Calculated properties

GGA-PBEsol gives hexagonal Mg-Y-Zr compound Mg6Y2Zr [P6/mmm] a bulk modulus B of 46 GPa.

PET-OMat-S+D3(BJ) (machine-learned potential) gives triclinic Cd3ZnHg2S2Se4 [P1] a bulk modulus B of 53 GPa.

r²SCAN gives orthorhombic Rh-Ir-Pt compound Rh2Ir5Pt [C222] a bulk modulus B of 342 GPa.

r²SCAN predicts that orthorhombic K2SiP2 [Ibam] has a bulk modulus B of 27 GPa.

PET-OMAD-S (machine-learned potential) predicts that tetragonal Ba-Sr-Zn compound Ba2Sr2Zn [I4/mmm] has a bulk modulus B of 13 GPa.

PET-MAD-S 1.6 (machine-learned potential) predicts that monoclinic Sn5Si3C4Ge4 [Cm] has a bulk modulus B of 93 GPa.

GGA-PBEsol gives tetragonal Ta-Nb-Pd-Zn compound TaNbPd12Zn2 [I4/mmm] a bulk modulus B of 202 GPa.

PET-OMat-S (machine-learned potential) gives triclinic In3Te2SeS [P-1] a bulk modulus B of 32 GPa.

SevenNet-0 (machine-learned potential) gives rhombohedral Fe-Ga-Al compound Fe3GaAl [R-3m] a bulk modulus B of 115 GPa.

GGA-PBEsol gives rhombohedral tantalum vanadium silicide Ta3V3Si2 [R32] a bulk modulus B of 205 GPa.

r²SCAN predicts that monoclinic hafnium titanium nitride Hf2TiN2 [C2/m] has a bulk modulus B of 218 GPa.

PET-MAD-S 1.6 (machine-learned potential) predicts that hexagonal Sr-Zn-Hg-Al compound Sr2ZnHg2Al [P-6m2] has a bulk modulus B of 38 GPa.

PET-OMAD-S (machine-learned potential) gives Ag4Zn2Ga5 [C2/m] a bulk modulus B of 82 GPa.

PET-OMat-S (machine-learned potential) gives rhombohedral Ag-Cu-Al compound Ag2Cu4Al [R3m] a bulk modulus B of 113 GPa.

PET-OMat-S (machine-learned potential) gives hexagonal La-Pt-Ni compound LaPt4Ni [P6/mmm] a bulk modulus B of 168 GPa.

Stillinger-Weber (force field) gives tetragonal Cd5SeTe4 [I-4m2] a bulk modulus B of 45 GPa.

PET-MAD-S 1.6 (machine-learned potential) gives tetragonal strontium zinc germanide SrZn4Ge3 [P4/mmm] a bulk modulus B of 62 GPa.

GGA-PBEsol gives rhombohedral tungsten carbide W4C3 [R-3m] a bulk modulus B of 365 GPa.

SevenNet-l3i5 (machine-learned potential) gives orthorhombic Sr-Pt-Zn compound SrPtZn [Pnma] a bulk modulus B of 68 GPa.

GGA-PBEsol predicts that orthorhombic Al8Cu2Ni2W3Ru [Fmmm] has a bulk modulus B of 170 GPa.

GGA-PBEsol predicts that monoclinic rubidium calcium zinc sulfide Rb2CaZn2S4 [C2/m] has a bulk modulus B of 33 GPa.

GGA-PBEsol gives rhombohedral tantalum niobium tungsten carbide TaNb2WC4 [R3m] a bulk modulus B of 343 GPa.

SevenNet-l3i5 (machine-learned potential) gives Mg4Pb4Te3SSe4 [P1] a bulk modulus B of 43 GPa.

GGA-PBEsol predicts that orthorhombic Sb2Te3 [Fdd2] has a bulk modulus B of 24 GPa. When Sb2Te3 (alpha, rhombohedral, R-3m) is measured, the bulk modulus is 36.1 GPa (powder, equation of state from earlier experiments).

GGA-PBEsol gives BeHg4Te5 [Cm] a bulk modulus B of 44 GPa.

PET-OMat-S (machine-learned potential) gives tetragonal Nb-Cr-Co compound Nb2CrCo [P4/mmm] a bulk modulus B of 188 GPa.

SevenNet-0 (machine-learned potential) predicts that SbVO4 [P21/c] (remark: not the ground state) has a bulk modulus B of 178 GPa.

PET-MAD-S 1.6 (machine-learned potential) gives tetragonal Y-Pd-Ga compound YPd3Ga4 [P4/mmm] a bulk modulus B of 105 GPa.

r²SCAN predicts that trigonal scandium copper silver selenide Sc3Cu2AgSe6 [P-31m] has a bulk modulus B of 76 GPa.

PET-MAD-S 1.6+D3(BJ) (machine-learned potential) gives tetragonal Hg2Cd3S4Se [I-4m2] a bulk modulus B of 58 GPa.

r²SCAN gives orthorhombic Ca-Mg-Cu compound CaMgCu [Pbcm] a bulk modulus B of 41 GPa.

GGA-PBEsol gives tetragonal Ba-Sr-Ga compound Ba2SrGa [P4/mmm] a bulk modulus B of 16 GPa.